crystal, symmetry, system, method, remark, result, experiment
TlAsS2, P21/c, -, revTPSS, -, volume per atom 26.1 Å³/atom, volume 25.61 Å³/atom (diffraction)
rock-salt palladium monohydride, -, -, r²SCAN+D4, -, elastic stiffness c33 240 GPa; elastic stiffness c44 71.3 GPa; elastic stiffness c66 71.3 GPa, -
calcite-type VBO3, R-3c, -, revTPSS, -, lattice parameter a 4.638 Å; c-axis lattice parameter 14.474 Å, "a = 4.573, c = 14.32 Å (diffraction)"
wakefieldite (cerium(III) vanadate), -, -, RPBE, -, volume per atom 15.3 Å³/atom, volume 14.62 Å³/atom (diffraction)
Cd12Ge17B8O58, P-4, on the r2SCAN structure, HSE06 with spin-orbit coupling, -, calculated direct band gap 4.00 eV, -
Be2C, Fm-3m, -, optB86b-vdW, -, ΔEf -0.30 eV atom⁻¹, formation enthalpy -28 kcal/mol (298 K)
CdSb, Pbca, -, PBEsol, -, volume per atom 28.4 Å³/atom, volume 28.46 Å³/atom (diffraction)
β-uranic oxide, P21, -, PBE, -, ΔEf -2.97 eV atom⁻¹, formation enthalpy -1220 kJ/mol (β)
zinc-blende copper monochloride, F-43m, -, optB86b-vdW, -, lattice parameter a 5.368 Å, "a = 5.418 Å (nantokite, zincblende)"
alunite (KAl3(SO4)2(OH)6), -, -, AM05, -, lattice parameter a 7.024 Å; c-axis lattice parameter 17.409 Å, "a = 7.02, c = 17.223 Å (diffraction)"
LiCuVO4, Imma, -, RPBE, it relaxed far from the starting structure, ΔEf -1.71 eV atom⁻¹, -
hcp thulium, -, -, BEEF-vdW, -, elastic stiffness c33 94.6 GPa; elastic stiffness c44 29.9 GPa; elastic stiffness c66 30.4 GPa, "C33 81.5 GPa (ultrasonic velocities at room temperature), C44 28.2 GPa (ultrasonic velocities at room temperature)"
FeGe(OH)6, P1, -, PBE0, -, shear modulus (isotropic average) 51.0 GPa; aggregate Young's modulus 126 GPa; isotropic transverse contraction ratio 0.236, -
holmium manganite (HoMnO3), P63cm, -, HSE06+D3, -, elastic stiffness c33 362 GPa; elastic stiffness c44 110 GPa; elastic stiffness c66 61.6 GPa, -
TbPO4, I41/amd, -, HSE06+D3, 4f levels left out, calculated band-gap energy 7.97 eV, -
rock-salt lithium chloride, -, -, HSEsol, -, volume per atom 16.1 Å³/atom, volume 17.00 Å³/atom (diffraction)
Rh2VSn, I4/mmm, -, revPBE, -, volume per atom 15.7 Å³/atom, volume 15.04 Å³/atom (diffraction)
CsMnBr3, P63/mmc, -, LAK, in its own antiferromagnetic order, net magnetization 0.00 μB per atom, -
rock-salt europous oxide, -, -, r²SCAN+rVV10, -, elastic stiffness c33 232 GPa; elastic stiffness c44 55.2 GPa; elastic stiffness c66 55.2 GPa, "C44 54.2 GPa (single crystal, 78 K, ultrasonic velocities)"
α-tungsten silicide, -, -, PBE+D3, -, lattice parameter a 3.193 Å; c-axis lattice parameter 7.797 Å, a = 3.213 Å (tetragonal)
bunsenite (nickelous oxide), -, -, BLYP, -, ion-clamped dielectric constant 16.4, electronic permittivity 5.4
melilite-type Ca2ZnSi2O7, -, on the r2SCAN+rVV10 structure, r²SCAN, "of the electrons alone, at long wavelengths", index of refraction 1.70; birefringence magnitude 0.00912, "refractive index 1.657 (at 589 nm, along c)"
LaPdBi, F-43m, -, r²SCAN+rVV10, -, bulk modulus 80 GPa, -
YNiC2, Amm2, -, revPBE+D3, -, ΔEf -0.37 eV atom⁻¹, -
α-LiAlSi2O6, -, -, PBE0, -, volume per atom 9.8 Å³/atom, "volume 9.76 Å³/atom (298 K, diffraction)"
NaVSi2O6, C2/c, -, r²SCAN, -, volume per atom 10.7 Å³/atom, volume 10.70 Å³/atom (diffraction)
rock-salt sodium fluoride, -, -, MS2, -, calculated band-gap energy 6.74 eV, band gap 11.5 eV
thorium oxide telluride (ThOTe), P4/nmm, on the r2SCAN structure, "r²SCAN with independent particles and HSE06's gap, where absorption reaches 1 per μm", it relaxed far from the starting structure, calculated Eg^opt 1.67 eV, "optical gap 1.45 eV (at an unstated temperature, by optical absorption, on a single crystal)"
monoclinic Cu2GeS3, Cc, on the r2SCAN structure, an optimally tuned hybrid with spin-orbit coupling, -, calculated direct band gap 1.16 eV, band gap 1.59 eV (exciton photoluminescence)
CsCl-type ruthenium monoaluminide, -, -, r²SCAN0, -, lattice parameter a 2.959 Å, a = 2.992 Å (diffraction)
elemental silicon (Si), -, -, "PET-OMAD, harmonic, on a structure that the potential relaxed and DFT didn't", -, TO(Γ) frequency 506 cm⁻¹; longitudinal optical phonon frequency at the Γ point 506 cm⁻¹, "zone-centre TO phonon 520 cm⁻¹ (diamond, degenerate with LO, Raman), zone-centre LO phonon 520 cm⁻¹ (Raman scattering)"
lanthanum(III) phosphate (LaPO4), P21/c, -, r²SCANh, -, elastic stiffness c33 188 GPa; elastic stiffness c44 48.1 GPa; elastic stiffness c66 48.4 GPa, -